Computed values

SevenNet-0 (machine-learned potential) gives monoclinic indium aluminum phosphide In5AlP6 (space group Cm) (uniaxially strained by +3% along [001], zero transverse strain) a strain energy Es of 6.220 meV/atom and a tension-positive uniaxial stress of 2.548 GPa.

SevenNet-0+D3(BJ) (machine-learned potential) predicts that trigonal In3GaTe2Se2 (space group P3m1) (-0.5% uniaxial strain parallel to [1-100]) has a strain energy Es of 0.090 meV/atom and a tension-positive uniaxial stress of -0.187 GPa.

optB86b-vdW predicts that rhombohedral cadmium copper oxide CdCuO2 (space group R3m) (+0.5% uniaxial strain parallel to [0001]) has an atomic volume of 13.8 Å^3/atom.

PBE+D3(BJ) predicts that an atomically thin sheet of BiSbSeTe2 (remark: doubtful) has an E_vac − E_VBM of 5.10 eV.

PBE gives tetragonal strontium tin niobium oxide Sr2SnNbO6 (space group P4/mmm) an atomic volume of 13.9 Å^3/atom.

r2SCAN+rVV10 predicts that hexagonal WMoS2Te2 (space group P-6m2) has an atomic volume of 21.5 Å^3/atom.

LDA predicts that monoclinic ruthenium iron telluride RuFeTe4 (space group P2/m) has an atomic volume of 21.0 Å^3/atom.

r²SCAN gives a sheet of SnO (+1.5% uniaxial strain along a shortest lattice vector) an E_vac − E_VBM of 5.76 eV.

PBE predicts that La6CoHg22 (space group Fm-3m) has a magnetic moment of 0.04 μB/atom.

PET-OMAD-S (machine-learned potential) predicts that cubic perovskite CaTiO3 (under 3 GPa pressure) (remark: without LO-TO splitting) has a top zone-centre optical mode of 596 cm-1.

PBEsol gives monoclinic zirconium tungsten aluminum nitride Zr2WAlN4 (space group Cm) (remark: doubtful: the average over energy may be far from the value at the Fermi level itself, and can even change the other way) a mean density of states in a window of roughly ±0.2 eV centred on EF of 0.297 states/eV per atom.

PBE+D3(BJ) predicts that 3R-MoSe2 (space group R3m) (-1% biaxial strain in the (0001) plane) has an εzz (z normal to the (0001) plane) of 0.624 %.

GW (G0W0@PBEsol) predicts that rhombohedral hafnium zirconium sulfide Hf2ZrS6 (space group R-3) ((0001) plane strained biaxially by +2.25%) has a calculated E_gap of 1.74 eV.

TPSS gives an atomically thin sheet of indium selenide InSe (in-plane εxx = εyy = -1.5%) an electron affinity χ of 4.23 eV.

PET-MAD-S 1.6 (machine-learned potential) predicts that alpha-cristobalite SiO2 has a bulk modulus B of 18 GPa. In experiments on it, the bulk modulus is 16.4 GPa (α-cristobalite, 298 K, adiabatic, Voigt-Reuss-Hill average).

PBE gives GaAl3As4 (space group Pm) (+0.75% shear strain between [001] and [100]) an average nearest-neighbor distance ⟨dNN⟩ of 2.479 Å, a shortest center-to-vertex distance in the As coordination polyhedron of 2.477 Å and a longest As–neighbour distance in the first coordination sphere of 2.498 Å.

PBE gives tetragonal Ba2CoSi2O7 (ferromagnetic (100) planes stacked antiferromagnetically) a magnetic moment of 0.00 μB/atom.

PBEsol gives tetragonal lead tin oxide PbSnO3 (space group I4/m) ((001) plane strained biaxially by -3%) an atomic volume of 16.3 Å^3/atom. In experiments on unstrained PbSnO3 (Fd-3m), the volume is 15.39 Å³/atom (diffraction).

PBE+D3(BJ) gives rhombohedral Bi2Se3 a G_VRH of 24.16 GPa, a Hill-averaged Young's modulus of 60.15 GPa, a C11 of 87.13 GPa, a C12 of 23.67 GPa and a C13 of 25.25 GPa. Measurements on Bi2Se3 (R-3m) find a Young's modulus of 58.6 GPa (thin film on sapphire, approximate value).

PET-OMAD-S (machine-learned potential) predicts that tetragonal Al3AsSb2 (space group I-4m2) (remark: without LO-TO splitting) has a top zone-centre optical mode of 343 cm-1.

PBE predicts that GaAl3O6 (space group Cm) has an atomic volume of 9.7 Å^3/atom.

SevenNet-l3i5 (machine-learned potential) gives monoclinic cerium hafnium silicide CeHf3Si4 (space group Pm) (-0.5% uniaxial strain parallel to [100]) a strain energy Es of 0.261 meV/atom and a tension-positive uniaxial stress of -0.905 GPa.

LDA gives SnSbBr (space group P3m1) a mean density of states in a window of roughly ±0.2 eV centred on EF of 0.357 states/eV per atom and a Fermi-surface average of vF of 3.092 10⁵ m/s.

PBE+D3(BJ) predicts that hexagonal zirconium vanadium sulfide ZrVS4 (space group P-6m2) ((0001) plane strained biaxially by +1%) has a mean density of states in a window of roughly ±0.2 eV centred on EF of 0.351 states/eV per atom, a spin polarization near the Fermi level of -50.97 %, a largest single-site spin moment (m_max) of 0.741 μ_B, a strain energy Es of 2.299 meV/atom and an average in-plane stress (tensile positive) of 1.897 GPa.